Simulation summary

revPBE run on manganese chloride (MnCl2), 2D form, cell parameters taken from CoCl2 finished: VBM depth below vacuum = 6.22 eV
BLYP run on MnZn3SeTe3 in Amm2 (remark: doubtful: it includes the strain energy of another functional's geometry) finished: ΔHf = -0.48 eV/atom
r2SCAN run on tetragonal hydrogen chloride (HCl) in No. 107, pressurized to 4 GPa finished: calculated smallest direct gap = 6.046 eV
LDA run on monoclinic NiPt2TiSi4 in No. 6 finished: electronic density of states near the Fermi level (within about 0.2 eV) = 0.585 states/eV per atom
PBE run on rhombohedral BiPbAu2Ca4 in No. 166 finished: D_calc = 7.334 g/cm^3, average nearest-neighbour interatomic distance = 3.182 Å, lattice parameter along the a axis = 5.332 Å, c-axis lattice parameter = 26.78 Å, average of the 14 shortest interatomic distances from the Au site = 3.520 Å
PET-MAD-S 1.6 (machine-learned potential) run on rhombohedral potassium yttrium tetrafluoride (KYF4) in No. 166 finished: volume = 15.8 Å³/atom; vs experiment: KYF4 (P32): volume 16.39 Å³/atom (293 K, diffraction)
PBEsol run on monoclinic Zn5MgS3Se3 in No. 6 finished: electron effective mass = 0.14 m0
LDA run on Pd2Zn3 in P4/mmm finished: lowest ω_opt(Γ) (< 0 if imaginary) = 47.40 cm-1
r2SCAN run on cubic scandium mononitride finished: νH = 0.188, longitudinal sound velocity vl (polycrystalline) = 10.14 km s⁻¹, vt (polycrystal) = 6.283 km s⁻¹, θD from the mean sound velocity = 914.4 K; vs experiment: Debye temperature 721 K
PBE+D3(BJ) run on TiSnS4 in P-3m1, at 1 GPa finished: volume = 19.9 Å³/atom
PBE run on tetragonal V4Hf2Tm2Si7 in No. 139 finished: lattice parameter along the a axis = 13.48 Å, c-axis lattice parameter = 5.352 Å
LDA run on monoclinic SnGeSiS6 in No. 9, pressurized to 1 GPa finished: electron effective mass = 0.43 m0